First-principles data

## Sc3In2N5 (space group C2/m), -0.75% uniaxial strain along [001]
PBE results
average volume per atom: 12.0 A^3/atom

## tin(IV) oxide (space group P63mc, No. 186), biaxially strained by +4.5% in the (0001) plane
LDA results
average volume per atom: 12.2 A^3/atom
measured: unstrained SnO2 (P42/mnm): volume = 11.92 Å³/atom (diffraction)